Computed values

Crystal	Space group	Case	experiment	Theory	Remark	Result
rhombohedral HfZn2SiO6	R3	-	-	PBE	-	formation energy -2.30 eV/atom
WMoAl10	P312	-1.5% uniaxial strain along [11-20]	-	EAM (force field)	-	energy relative to the unstrained cell 0.880 meV/atom; uniaxial stress, positive in tension -1.156 GPa
cubic tricobalt tetroxide	Fd-3m	+3% biaxial strain in the (001) plane	unstrained Co3O4 (spinel, Fd-3m): density 6.07 g/cm³	PBE	doubtful	density 6.123 g/cm³; mean distance to the nearest neighbour 1.897 Å; shortest distance from O to its first shell of neighbours 1.887 Å; longest distance from O to its first shell of neighbours 1.952 Å; strain normal to the (001) plane -5.007 %
cubic rhenium trioxide	-	-	-	revPBE	doubtful	density of states within about 0.2 eV of the Fermi level 0.223 states/eV per atom
trigonal copper iodide	P3m1	+2% biaxial strain in the (0001) plane	unstrained CuI (F-43m): volume 29.08 Å³/atom (diffraction)	r2SCAN+D3(BJ)	-	volume 26.8 Å³/atom
Sr2CaZr2O7	I4mm	-	-	r2SCAN	-	mean electron effective mass 0.55 m_e
orthorhombic nickel monoboride	Pnma	-	NiB (Cmcm): volume 8.02 Å³/atom (diffraction)	PBE	-	volume 8.1 Å³/atom
cubic copper(I) oxide	Pn-3m	+6.75% shear strain between [001] and [110]	unstrained Cu2O (Pn-3m): band gap 2.0 eV (bulk)	PW91	-	calculated band gap 0.43 eV
hexagonal zirconium nitride	P63/mmc	-	-	AM05	-	density of states within about 0.2 eV of the Fermi level 0.262 states/eV per atom
rhombohedral FeCo	R-3m	-	FeCo (Pm-3m): ordered moment 2.9 μB (for Fe, ordered alloy, neutron diffraction and magnetometer)	rSCAN	doubtful: it relaxed to a cell whose proportions differ from the given one's by over 8%	density of states within about 0.2 eV of the Fermi level 0.675 states/eV per atom; mean Fermi velocity 4.205 10⁵ m/s; spin polarisation near the Fermi level -63.70 %; largest spin moment on one atom 2.922 μB; energy relative to the Pmm2 structure 120.6 meV/atom
orthorhombic SnZn2CdSe2Te2	Cmm2	-	-	SevenNet-0+D3(BJ) (machine-learned potential)	doubtful: it relaxed to a cell whose proportions differ from the given one's by over 8%	formation energy -0.41 eV/atom
Al3InN4	Pm-3m	-3% uniaxial strain along [110], other dimensions held	-	PBE0@PBE	-	calculated band gap 4.08 eV
Pb2SbBr	P3m1	-	-	LDA	-	mean electron effective mass 0.38 m_e
Cu	Fm-3m	-	density 8940 kg/m³, or 8.94 g/cm³ (annealed), a = 3.6 Å (fcc, 298 K)	PBEsol	-	density 9.355 g/cm³; mean distance to the nearest neighbour 2.517 Å; lattice constant a 3.560 Å; mean distance from the Cu site to its 12 nearest neighbours 2.517 Å
LiMnAsO4	I-4	-0.8% uniaxial strain along [001]	-	PBE	-	calculated band gap 1.31 eV
monoclinic Ga3PAsSb	Cm	-	-	PET-OMat-S+D3(BJ) (machine-learned potential)	-	volume 23.8 Å³/atom
monoclinic AlGa2As3	Cm	Cm order with 44% unlike pairs	-	HSE06@PBE	-	calculated band gap 1.46 eV
trigonal tin dioxide	P3121	-	SnO2 (rutile, P42/mnm): band gap 3.6 eV (direct, low temperature)	HSE06@PBE	-	calculated band gap 3.45 eV
Ga5N4As	R3m	-	-	GFN1-xTB (tight binding)	-	volume 15.0 Å³/atom
PbGe2SiO8	Cmm2	-	-	PET-OMAD-S (machine-learned potential)	-	shear modulus (Hill average) 105.1 GPa; Young's modulus (Hill average) 270.4 GPa
orthorhombic LiNa5S6	Amm2	at 2 GPa	-	PET-OMat-S+D3(BJ) (machine-learned potential)	-	lowest optical phonon at the zone centre (negative if imaginary) 20.22 cm⁻¹
CdI2-type magnesium iodide	-	+2.4% biaxial strain in the (0001) plane	-	r2SCAN+D3(BJ)	-	calculated smallest direct gap 4.166 eV
tetragonal HfAl2MgO6	P4/mmm	-	-	MACE-MPA-0 (machine-learned potential)	-	shear modulus (Hill average) 118.6 GPa; Young's modulus (Hill average) 296.8 GPa; elastic constant C11 348.2 GPa; elastic constant C12 118.8 GPa; elastic constant C13 120.2 GPa; elastic constant C33 376.9 GPa
MnWSb2	P-3m1	at 1.5 GPa	-	LAK	doubtful: the k-mesh, or the interpolation on it, may be too coarse	density of states at the Fermi level 0.366 states/eV per atom; mean Fermi velocity 6.334 10⁵ m/s; spin polarisation near the Fermi level 12.01 %